Calculated properties

Q: What does PBEsol give for La<sub>5</sub>As<sub>4</sub>Sb (Immm)?
A: The formation energy per atom is -1.5 eV atom⁻¹.

Task: estimate the r2SCAN result for B2 TiIr (pressurized to 4 GPa).
Answer: lattice constant a 3.090 angstrom, density 13.51 g cm⁻³, average distance from each atom to its closest neighbor 2.676 angstrom, distance from iridium to the closest atom in its first coordination shell 2.676 angstrom, longest Ir bond length in the first coordination shell 2.676 angstrom and volume change -1.640 %

Task: estimate the HSE12 result for CdI2-type HfS<sub>2</sub> (ε_[0001] = +2%, uniaxial).
Answer: calculated lowest direct bandgap 3.162 eV and directional harmonic mean hole mass ⟨1/m<sub>h</sub>*⟩⁻¹ 0.365 m_0

Q: What does HSE06+D3 give for CS<sub>2</sub> (P4<sub>2</sub>/mnm)?
A: The calculated lowest direct bandgap is 4.059 eV.

Q: What does PBEsol give for ScGaGe (Cmcm)?
A: The V/N is 18 Å^3/atom.

Q: What does LAK give for Rb<sub>5</sub>LiSbAs (R3m) (remark: doubtful: it includes the strain energy of another functional's geometry)?
A: The formation energy per atom is -0.5 eV atom⁻¹.

Task: estimate the HSE06 result for SrPbSnO<sub>4</sub> (Cmcm).
Answer: calculated band-gap energy 3.9 eV

Q: What does HSE06 give for Hg<sub>2</sub>Zn<sub>4</sub>SeTe<sub>5</sub> (P3m1)?
A: The calculated band-gap energy is 0.6 eV.

Task: estimate the MACE-MPA-0 (machine-learned potential) result for Pu (P6<sub>3</sub>/m).
Answer: V/N 21 Å^3/atom
In experiments on Pu (P21/m), the volume is 20.03 Å³/atom (diffraction).

Q: What does PET-OMAD-S (machine-learned potential) give for Sc<sub>5</sub>CN<sub>4</sub> (I4/m)?
A: The bulk elastic modulus is 192 GPa.

Q: What does r2SCAN give for BaK2O4Pt (I-4m2, No. 119) (remark: doubtful: two programs disagree under PBEsol)?
A: The reflectance R at λ = 589 nm is 19.86 %, the optical constant n at 589 nm is 1.298 and the extinction coefficient k at 589 nm is 1.095.

Task: estimate the PBEsol+DMFT result for MnCo<sub>3</sub>Pd (Imm2) ((010)-plane biaxial strain: -2.4%).
Answer: highest long-lived on-site d-electron moment in the paramagnetic (PM) phase 1.496 μB, maximum instantaneous local moment of a d shell 2.532 μB and ratio of the quasiparticle effective mass to the band mass 2.182

Task: estimate the SCAN result for Ir<sub>3</sub>Au (P4/mmm).
Answer: calculated band-gap energy 0.0 eV

Q: What does r2SCAN give for PtAgCu<sub>2</sub>Al<sub>6</sub> (P3m1)?
A: The density is 6.248 g cm⁻³, the average distance from each atom to its closest neighbor is 2.480 angstrom, the lattice constant a is 4.219 angstrom, the c-axis lattice parameter is 10.21 angstrom and the average distance from the Pt site to its 11 nearest neighbors is 2.693 angstrom.

Q: What does r²SCAN+rVV10 give for PbMg<sub>4</sub>S<sub>3</sub>Se<sub>2</sub> (Imm2)?
A: The calculated band-gap energy is 1.8 eV.

Task: estimate the r2SCAN result for MnFe3PtCo (Pmm2).
Answer: DOS within ~0.2 eV of E<sub>F</sub> 0.660 states/eV per atom, DOS spin polarization near E<sub>F</sub> -56.70 % and maximum spin magnetic moment on a single atom 3.558 μB